Calculated properties

SrCaAu2Ga2 (P-3m1, #164), uniaxial strain ∥ [1-100]: +1.5%; r2SCAN; lowest optical phonon at the zone centre (negative if imaginary): 57.34 cm⁻¹
In2GaAlSb4 (I-42m, #121); PET-MAD-S 1.6 (machine-learned potential); bulk modulus: 45 GPa
Hf2ZnN (R-3m, #166); vdW-DF-C09; volume: 15 Å³/atom
Mg3Sr3As4P2 (P-62m, #189); HISS (remark: doubtful); calculated smallest direct gap: 0.932 eV
Ti2WIn (P4/mmm), +1% uniaxial strain along [110]; r2SCAN; volume: 17 Å³/atom
Nb4CP2N (P-3m1, #164); PET-OMat-S (machine-learned potential) (remark: without LO-TO splitting); highest zone-center phonon frequency: 590 cm-1
TiPtSi (F-43m); rev-vdW-DF2; volume: 17 Å³/atom
In3PAsSb (Imm2, #44); PBEsol; calculated band gap: 0.0 eV
Zr3Cu (P4/mmm, #123); r2SCAN (remark: doubtful); mean Fermi velocity: 2.745 10⁵ m/s
RbNaPH (P3m1, #156), in the unit cell of KNaPH; PBEsol; calculated band gap: 1.3 eV
NaLiZrF6 (P312, #149); PET-MAD-S 1.6 (machine-learned potential); formation energy: -3.7 eV/atom
MoPt2-type WPt2, +3% (001) biaxial strain, out-of-plane dimension fixed; HSE06; calculated band gap: 0.0 eV
silver thioarsenate (Ag3AsS4) (Pmn21, #31); PET-OMAD-S+D3(BJ) (machine-learned potential); volume: 20 Å³/atom; vs experimental value: volume = 22.33 Å³/atom (diffraction)
Pd3CuGa2 (P4/mmm, #123); MACE-MPA-0 (machine-learned potential) (remark: without LO-TO splitting); highest zone-center phonon frequency: 179 cm-1
V4SiC2S (P-6m2, #187); HSE06; density of states within about 0.2 eV of the Fermi level: 0.330 states/eV per atom
BaSr4 (R-3m, #166); HSE06; volume: 59 Å³/atom
AcCuTeO6 (P312, #149); PBEsol; formation energy: -1.7 eV/atom
Be2Zn3Se5 (R3m, #160); AM05 (remark: doubtful: it includes the strain energy of another functional's geometry); formation energy: -0.7 eV/atom
Sr3Li (Pm-3m, #221); SCAN; density of states within about 0.4 eV of the Fermi level: 1.027 states/eV per atom
In6As5N (P31m), +1% biaxial strain in the (10-10) plane; BEEF-vdW; energy relative to the unstrained cell: 1.539 meV/atom; mean in-plane stress, positive in tension: 0.961 GPa
L12 titanium trialuminide (Pm-3m, #221), uniaxial strain ∥ [110]: +1%; HSE06; density of states within about 0.2 eV of the Fermi level: 0.496 states/eV per atom; mean Fermi velocity: 5.808 10⁵ m/s; energy relative to the unstrained cell: 0.843 meV/atom; uniaxial stress, positive in tension: 1.794 GPa
Mo2PdSi3 (Amm2, #38), in the unit cell of Mo2GeSi3; MS1; density of states within about 0.2 eV of the Fermi level: 0.753 states/eV per atom
TaIr2Au (Immm); HSE06; calculated band gap: 0.0 eV
InScCu2O2Te2 (P4mm, #99), under 10 GPa; HSE06; density of states within about 0.2 eV of the Fermi level: 0.177 states/eV per atom